DFT results

LDA (VWN) gives N2SiZn [P-6m2] a density of states N(E) averaged over approximately E_F ± 0.2 eV of 0.273 states/eV per atom and an avg. Fermi velocity v_F of 5.098 10⁵ m/s. LDA predicts that Au has a density of states N(E) averaged over approximately E_F ± 0.2 eV of 0.281 states/eV per atom, an avg. Fermi velocity v_F of 13.43 10⁵ m/s, a G_H of 26.43 GPa, a modulus of elasticity (Hill average) of 75.86 GPa, an elastic stiffness constant C11 of 213.4 GPa and an elastic stiffness constant C12 of 184.5 GPa. When it is measured, the shear modulus is 27 GPa, the Young's modulus is 78 GPa (fcc), the C11 is 192.9 GPa (fcc, single crystal, 298 K) and the C12 is 163.8 GPa (fcc, single crystal, 298 K). AM05 predicts that SrRuO3 [Imma] has a density of states N(E) averaged over approximately E_F ± 0.2 eV of 0.521 states/eV per atom, a spin polarisation of the electronic states near the Fermi level of -28.06 % and a largest on-site spin moment of 1.271 Bohr magnetons. In the lab, SrRuO3 (Pnma) shows an ordered moment of 1.4 μB (for Ru, neutron powder diffraction). vdW-DF-C09 gives Al2CuRu [Cmme] (-2.4% [100] uniaxial strain) a density of states N(E) averaged over approximately E_F ± 0.2 eV of 0.437 states/eV per atom, a strain energy of 8.001 meV atom⁻¹ and a uniaxial tensile stress (negative in compression) of -8.554 GPa. PW91 gives HfZrN [Cmmm] a density of states N(E) averaged over approximately E_F ± 0.2 eV of 0.459 states/eV per atom. r2SCAN+rVV10 gives Nb2S6Sn [P-3m1] a density of states N(E) averaged over approximately E_F ± 0.2 eV of 0.472 states/eV per atom. GGA-PBEsol predicts that Ag3Ni3Sn2 [Pmm2] has a density of states N(E) averaged over approximately E_F ± 0.2 eV of 0.588 states/eV per atom. LDA predicts that PtCdPb [Imma] has a density of states N(E) averaged over approximately E_F ± 0.2 eV of 0.377 states/eV per atom. r²SCAN predicts that Ga3S4Sb [I4/mmm] ((001) in-plane biaxial strain of -3%) (remark: doubtful) has a density of states N(E) averaged over approximately E_F ± 0.2 eV of 0.396 states/eV per atom. SCAN gives AsGaInN [Pmm2] (-3% equibiaxial strain in (100), other strain components zero) a density of states N(E) averaged over approximately E_F ± 0.2 eV of 0.167 states/eV per atom and an avg. Fermi velocity v_F of 4.346 10⁵ m/s. r²SCAN gives TiW7 [P2/m] a density of states N(E) averaged over approximately E_F ± 0.2 eV of 0.438 states/eV per atom. SCAN gives Hf2N4TiV [P4mm] a density of states N(E) averaged over approximately E_F ± 0.2 eV of 0.491 states/eV per atom. GGA-PBE predicts that NbSe4Sn [P-3m1] has a density of states N(E) averaged over approximately E_F ± 0.2 eV of 0.385 states/eV per atom. LDA predicts that LaY [P-6m2] (at 8 GPa) has a density of states N(E) averaged over approximately E_F ± 0.2 eV of 1.292 states/eV per atom. LDA gives cubic Laves phase Mn2Zr (collinear AFM, moments changing sign from one (001) plane to the next) a density of states N(E) averaged over approximately E_F ± 0.2 eV of 1.525 states/eV per atom and a largest on-site spin moment of 0.849 Bohr magnetons. r²SCAN gives NiAs-type AuSn a density of states N(E) averaged over approximately E_F ± 0.2 eV of 0.307 states/eV per atom and an avg. Fermi velocity v_F of 11.87 10⁵ m/s. GGA-PBEsol predicts that fluorite-type LaH2 [Fm-3m] has a density of states N(E) averaged over approximately E_F ± 0.2 eV of 0.318 states/eV per atom, an avg. Fermi velocity v_F of 5.073 10⁵ m/s, a G_H of 32.43 GPa, a modulus of elasticity (Hill average) of 83.69 GPa, an elastic stiffness constant C11 of 90.99 GPa and an elastic stiffness constant C12 of 54.34 GPa. GGA-PBE predicts that B2CoMnNi2 [Cm] has a density of states N(E) averaged over approximately E_F ± 0.2 eV of 0.878 states/eV per atom, a spin polarisation of the electronic states near the Fermi level of -34.27 % and a largest on-site spin moment of 2.668 Bohr magnetons. MS2 gives NiAs-type AsTi [P6_3/mmc] ((0001) in-plane biaxial strain of -0.8%) a density of states N(E) averaged over approximately E_F ± 0.2 eV of 0.755 states/eV per atom, an avg. Fermi velocity v_F of 3.243 10⁵ m/s, a strain energy of 1.274 meV atom⁻¹ and an average in-plane stress (σ_xx + σ_yy)/2 (tensile > 0) of -1.134 GPa. r2SCAN+rVV10 gives HfN2Zr [P4/mmm] (using the HfTiN2 cell parameters) a density of states N(E) averaged over approximately E_F ± 0.2 eV of 0.261 states/eV per atom and an avg. Fermi velocity v_F of 11.64 10⁵ m/s. GGA-PBE predicts that Co2IrAg [Pmm2] has a density of states N(E) averaged over approximately E_F ± 0.2 eV of 1.035 states/eV per atom, an avg. Fermi velocity v_F of 2.575 10⁵ m/s, a spin polarisation of the electronic states near the Fermi level of -38.15 % and a largest on-site spin moment of 1.850 Bohr magnetons. RPBE predicts that Ga2Hf3W3 [R32] ((0001) in-plane biaxial strain of +0.5%) has a density of states N(E) averaged over approximately E_F ± 0.2 eV of 1.022 states/eV per atom. GGA-PBEsol predicts that InPt2 [P6_3/mmc] (at 20 GPa) has a density of states N(E) averaged over approximately E_F ± 0.2 eV of 0.281 states/eV per atom. LDA predicts that Ni2GeSi [P21/m] has a density of states N(E) averaged over approximately E_F ± 0.2 eV of 0.289 states/eV per atom. LDA (VWN) gives PdPtSi2 [Pmn2_1] a density of states N(E) averaged over approximately E_F ± 0.2 eV of 0.233 states/eV per atom. RPBE gives rocksalt InN (remark: doubtful) a density of states N(E) averaged over approximately E_F ± 0.2 eV of 0.018 states/eV per atom. GGA-PBEsol predicts that AgCuInSn [Pm] has a density of states N(E) averaged over approximately E_F ± 0.2 eV of 0.367 states/eV per atom. r2SCAN+SOC gives Cu3PtSn4 [P2/m] ((010) in-plane biaxial strain of -2%) (remark: doubtful) a density of states N(E) averaged over approximately E_F ± 0.2 eV of 0.321 states/eV per atom. revPBE predicts that O2W [P4_2/mnm] (using the HfO2 cell parameters) has a density of states N(E) averaged over approximately E_F ± 0.2 eV of 0.892 states/eV per atom. LDA gives Mn5FeGe2 [Amm2] a density of states N(E) averaged over approximately E_F ± 0.2 eV of 1.294 states/eV per atom, a spin polarisation of the electronic states near the Fermi level of 1.46 % and a largest on-site spin moment of 2.422 Bohr magnetons. PW91 predicts that CSnTi2 MAX phase has a density of states N(E) averaged over approximately E_F ± 0.2 eV of 0.473 states/eV per atom. GGA-PBEsol gives Al2CoIr [I4/mmm] a density of states N(E) averaged over approximately E_F ± 0.2 eV of 0.388 states/eV per atom.